Measurements on unstrained KNbO3 (P4mm) find a volume of 12.98 Å³/atom (diffraction). With PET-MAD-S 1.6 (machine-learned potential), we obtain for rhombohedral potassium niobate (uniaxial strain ε = +3% along [11-20]) an atomic volume of 13.3 Å³ per atom. Calculations on Be3Zn5S8 (P3m1) with PET-OMat-S (machine-learned potential) yield an atomic volume of 18.1 Å³ per atom. With PET-OMat-S (machine-learned potential), we obtain for Al2B4N3P3 (C222) (-1.5% uniaxial strain along [100]) an atomic volume of 10.3 Å³ per atom. With r²SCAN, we obtain for La2PtAg3 (Pmm2, No. 25) an atomic volume of 24.2 Å³ per atom.